Calculated properties

- monoclinic In2GeSnO7 [Cm]: MACE-MPA-0 (machine-learned potential) bulk elastic modulus 98 GPa
- hexagonal NbSiC2 [P63mc]: DFT-PBEsol mean density of states in a window of roughly ±0.2 eV centred on E_F 0.403 states/eV per atom, G_VRH 81.95 GPa, E_Hill 216.4 GPa, elastic stiffness constant C11 367.7 GPa, elastic stiffness constant C12 114.2 GPa, elastic stiffness constant C13 112.2 GPa
- trigonal PtNi2Si6 [P-3m1]: SevenNet-0 (machine-learned potential) (remark: without LO-TO splitting) top zone-centre optical mode 362 1/cm
- tetragonal Al3AsSb2 [P-4m2]: HSE06@PBE calculated band gap 1.4 eV
- sinoite (Si2N2O), +1% uniaxial strain along [100]: PET-OMat-S (machine-learned potential) average volume per atom 12 Å3/atom; vs measured: unstrained Si2N2O (Cmc21): volume 11.82 Å³/atom (diffraction)
- MgZn4O5 [R3m], at 5 GPa: rigid-ion Morse (force field) average volume per atom 11 Å3/atom
- Sr2TiZrO6 [P4/mmm]: SevenNet-0 (machine-learned potential) average volume per atom 14 Å3/atom
- orthorhombic tridymite (SiO2) [C2221], -2% biaxial strain in the (001) plane: DFT-r2SCAN calculated direct gap E_g,dir 6.441 eV; vs measured: unstrained SiO2 (P42/mnm): optical gap 8.75 eV (single crystal, 290 K, optical absorption threshold)